DFT results

At the PBEsol level, KNaTeBrCl<sub>5</sub> (#1) shows a relative permittivity ε<sub>r</sub> (electronic contribution, averaged over directions) of 3.093 and a direction-averaged n(0) of 1.759.
According to HSE06, Cu<sub>3</sub>Al<sub>2</sub>GaS<sub>6</sub> (#12) has a ΔE<sub>f</sub> of -0.76 eV/atom.
According to PBEsol, InBN2 (P-4m2) (remark: doubtful) has a total (electronic + ionic) dielectric constant of 17.6.
At the r2SCAN level, BeZnGe2As4 (I-42m) shows a minimum optical phonon frequency ω<sub>min</sub> at the Γ point (imaginary modes negative) of 87.39 cm-1, a mean κ<sub>lat</sub> (T = 300 K) of 28.75 W m-1 K-1, a lattice contribution to the thermal conductivity normal to the c axis at 300 K of 30.46 W m-1 K-1, a c-axis κ<sub>lat</sub> at 300 K of 25.34 W m-1 K-1 and an isotopically pure lattice thermal conductivity κ<sub>pure</sub> at 300 K, averaged over x, y and z of 30.32 W m-1 K-1.
At the r2SCAN+D3(BJ) level, BiSb<sub>3</sub>S<sub>4</sub>TeSe (#8) shows a ΔE<sub>f</sub> of -0.33 eV/atom.
At the PBEsol level, Ca2AgIn (Fm-3m) (remark: without LO-TO splitting) shows an ω<sub>max</sub>(Γ) of 188 cm-1.
At the M05 level, Al<sub>3</sub>BAs<sub>4</sub> (#25) (on the lattice of Al3BP4) shows a computed direct gap E<sub>g</sub>,dir of 2.213 eV.
According to PET-OMat-S (machine-learned potential), TiGeO4 (P21212) has a mean κ<sub>lat</sub> (T = 300 K) of 7.226 W m-1 K-1 and an isotopically pure lattice thermal conductivity κ<sub>pure</sub> at 300 K, averaged over x, y and z of 7.294 W m-1 K-1.
At the HSE06 level, Ti<sub>2</sub>GeC (#160) shows a ΔE<sub>f</sub> of -0.90 eV/atom.
According to HSE06, Ba2Pd3 (Immm) (on the lattice of Sr2Pd3) has a computed bandgap of 0.00 eV.
According to r2SCAN, TiTaMnNi (#216) (on the lattice of TiTaMnIr) (remark: without LO-TO splitting) has an ω<sub>max</sub>(Γ) of 244 cm-1.
At the r2SCAN+rVV10 level, Au<sub>2</sub>AgGa (#123) (remark: doubtful: it includes the strain energy of another functional's geometry) shows a ΔE<sub>f</sub> of -0.07 eV/atom.
According to PBEsol+U, SrZnO<sub>2</sub> (#166) (+2% biaxial strain in the (10-10) plane) has a computed direct gap E<sub>g</sub>,dir of 2.705 eV. Experiment gives SrZnO2 (Pnma) a band gap of 3.95 eV (nanostructure, optical absorption edge).
According to HSE03, GaBP<sub>2</sub> (#160) (-1.5% uniaxial strain along [1-100]) has a computed direct gap E<sub>g</sub>,dir of 1.869 eV.
At the SOGGA level, Cd2Hg4STe5 (P3m1) (+1% uniaxial strain along [1-100]) (remark: without LO-TO splitting) shows an ω<sub>max</sub>(Γ) of 264 cm-1.
At the r2SCAN level, Mg2Zn2Se3Te (Cm) shows a computed direct gap E<sub>g</sub>,dir of 1.239 eV.